DFT results

AgIn2 [P63/mmc, no. 194] was studied in DFT-HSE06, where its ΔEf equals 0.0 eV atom⁻¹.
Ru2IrAg [Pmmm] was studied in DFT-PBEsol, where its bulk resistivity at room temperature equals 17 μΩ·cm.
Within PET-OMat-S (machine-learned potential), CsKH2S2 [Pm] is found to have a Voigt–Reuss–Hill shear modulus of 4.03 GPa, an aggregate Young's modulus Y (VRH) of 10.79 GPa, a ν (Hill average) of 0.339, a longitudinal sound speed in the polycrystalline material of 2.699 km s⁻¹, a S-wave velocity of the polycrystalline material of 1.331 km s⁻¹ and a Debye characteristic temperature from elastic data of 144.8 K.
Experimentally, CdP4 (P21/c) has a volume of 20.67 Å³/atom (diffraction). Within r2SCAN+D4, CdP4 (cadmium tetraphosphide) [P21/c, no. 14] is found to have an average volume per atom of 20 Å³/atom.
Within r2SCAN+D3(BJ)-ATM, Sc2O [Fddd, no. 70] is found to have a calculated bandgap of 0.0 eV.
Within DFT-HSE06, Mg5PdAl [P4/mmm, no. 123] (lattice fixed to that of Mg5PdIn) is found to have a near-Fermi-level density of states (DOS, window half-width ≈ 0.2 eV) of 0.287 states/eV per atom.
Within DFT-PBEsol, SrCaCu2 [Fm-3m, no. 225] is found to have a bulk modulus B0 of 38 GPa.
Within PBEsol+U, FeCuC5N6O [I4mm, no. 107] is found to have a calculated bandgap of 2.7 eV.
Within DFT-HSE06, indium antimonide-IV [Cmcm, no. 63] (uniaxially strained by +2.4% along [001], zero transverse strain) is found to have a near-Fermi-level density of states (DOS, window half-width ≈ 0.4 eV) of 0.323 states/eV per atom.
Within DFT (LDA), Zn3MoO6 [R-3] is found to have a conduction-band effective mass of 0.84 m_0.
BeS (beryllium sulfide) [P4/nmm, no. 129] was studied in DFT (LDA), where its calculated lowest direct band-gap energy E_dir equals 4.920 eV.
Within DFT (LDA), BeHgZnSe3 [Imm2, no. 44] is found to have an orientationally averaged effective hole mass (harmonic average) of 0.179 m_0.
Ga7NP3Sb3 [R3m] (on the lattice of Ga7NP3As3) was studied in DFT-r2SCAN, where its near-Fermi-level density of states (DOS, window half-width ≈ 0.4 eV) equals 0.104 states/eV per atom.
Ru3AlNi2 [P3m1, no. 156] was studied in PET-OMat-S (machine-learned potential) (remark: without LO-TO splitting), where its top zone-centre optical mode equals 369 cm-1.
Within SevenNet-l3i5+D3(BJ) (machine-learned potential), KMgZnBO3Cl2 [R3] is found to have an average volume per atom of 21 Å³/atom.
Within RS-DDH, InNH2 [R3m, no. 160] is found to have a calculated bandgap of 3.7 eV.